Computed values

r2SCAN+SOC gives AlAs3Ga3N (Pmm2, orthorhombic) a density of states within about 0.2 eV of the Fermi energy of 0.021 states/eV per atom.
bond-order (force field) gives cubic zinc telluride (-1.6% [111] uniaxial strain) a strain-induced change in total energy of 1.540 meV atom⁻¹ and a uniaxial stress (tension positive) of -1.124 GPa.
LMBJ gives potassium wolframate (Fd-3m, cubic) (remark: doubtful) a directional harmonic mean hole mass ⟨1/mh*⟩⁻¹ of 4.913 m_0.
SOGGA11 predicts that C2GaMo3 (P6_3/mmc, hexagonal) has a cell volume per atom of 12.5 Å^3/atom.
r2SCAN+D4 predicts that ordered In0.75Ga0.25P0.25Sb0.75 (R3m, rhombohedral) (external pressure of 1 GPa) has a density of states within about 0.2 eV of the Fermi energy of 0.029 states/eV per atom.
DFT (PBEsol) gives ordered Hg0.5Zn0.5Se0.5Te0.5 (P3m1, trigonal) a bulk modulus K of 49 GPa.
Experiment gives TiO2 (I41/amd) a thermal conductivity of 13.9 W/(m K) (film, 345 nm, in the basal plane, 295 K, beam-offset time-domain thermoreflectance) and a thermal conductivity of 4.3 W/(m K) (film, 345 nm, along c, 295 K, time-domain thermoreflectance). Experiment gives TiO2 (anatase, I41/amd) a thermal conductivity of 5.7 W/(m K) (300 nm polycrystalline sputtered film, through-thickness, electrical conductivity below 3 S/m, pulsed light heating thermoreflectance). DFT (PBEsol) gives anatase titania (I4_1/amd, tetragonal) (ε_biax = -2% in the (100) plane) a lowest zone-centre optic mode frequency (negative when imaginary) of 109.3 cm⁻¹, a κl,avg (300 K) of 10.04 W/mK, a phonon thermal conductivity perpendicular to the c-axis at 300 K of 12.32 W/mK, a c-axis lattice thermal conductivity at 300 K of 5.496 W/mK and an average lattice thermal conductivity of the isotopically pure crystal at 300 K of 10.08 W/mK.
In the lab, unstrained MgSe (zinc blende, F-43m) shows a band gap of 4.05 eV (300 K). QSGW predicts that zinc-blende magnesium selenide (F-43m, cubic) (ε_biax = +1.5% in the (111) plane) has a calculated electronic band gap of 4.79 eV.
PET-OMat-S (machine-learned potential) predicts that Rh3W2Zn (P4/mmm, tetragonal) (remark: without LO-TO splitting) has a highest optical phonon frequency at Γ of 223 cm⁻¹.
r2SCAN+D3(BJ) predicts that CsKO2Zn (I4mm, tetragonal) has a frequency of the highest optical mode at Γ in the computed cell of 777.5 cm⁻¹.
HSE06+D3(BJ) gives AgGaP2S6 (C2, monoclinic) a calculated electronic band gap of 2.05 eV.
vdW-DF2 predicts that SnS2 (Pnnm) has a cell volume per atom of 29.3 Å^3/atom.
CHGNet 0.3.0 (machine-learned potential) predicts that Ca2IN (P6_3/mmc, hexagonal) (ε_biax = +2% in the (10-10) plane) has a strain-induced change in total energy of 4.664 meV atom⁻¹ and a direction-averaged in-plane stress σip (positive for tension) of 1.625 GPa.
MACE-MPA-0 (machine-learned potential) predicts that ordered Zn0.2Mg0.8Se0.4Te0.6 (I-4m2, tetragonal) has a GH of 15.97 GPa, a Hill-averaged Young's modulus of 42.53 GPa, an elastic stiffness constant C11 of 68.11 GPa, an elastic stiffness constant C12 of 22.39 GPa, an elastic stiffness constant C13 of 35.43 GPa and an elastic stiffness constant C33 of 55.51 GPa.
SevenNet-0 (machine-learned potential) predicts that BrKPdS6 (P312, trigonal) has a cell volume per atom of 35.9 Å^3/atom.
r2SCAN meta-GGA predicts that As2AuIn (P2/m, monoclinic) has a unit-cell edge length a of 4.651 Å, a lattice parameter b of 3.949 Å, a unit-cell parameter c of 5.077 Å, a density of 8.550 g/cm³, a mean distance to the closest neighbouring atom of 2.603 Å and a lattice angle β of the conventional cell of 106.0 degrees.